Formula & Space group & Theory & Shear modulus μ [GPa] & Young's modulus [GPa] & measured \\
\hline
TaAlSi & Cmcm & r2SCAN+D4 & 113 & 276 & - \\
V2AlC MAX phase & P63/mmc & r2SCAN & 139 & 333 & shear modulus = 116 GPa (polycrystal, ultrasonic speeds of sound), Young's modulus = 277 GPa (polycrystal, ultrasonic speeds of sound) \\
RhTl3 & Pnma & r2SCAN & 18 & 48 & - \\
ZrSn2Se4 & R-3m & r2SCAN+rVV10 & 17 & 42 & - \\
Nb3Mo2TcAl2 & C2 & r2SCAN & 105 & 269 & - \\
BaYMn2O5 & P4/nmm & r2SCAN+U & 71 & 182 & - \\
Ba4SrFeSb2O12 & Fmm2 & r2SCAN+U & 61 & 149 & - \\
Ba3ThTl2Pb6 & P-3m1 & r2SCAN+rVV10 & 18 & 47 & - \\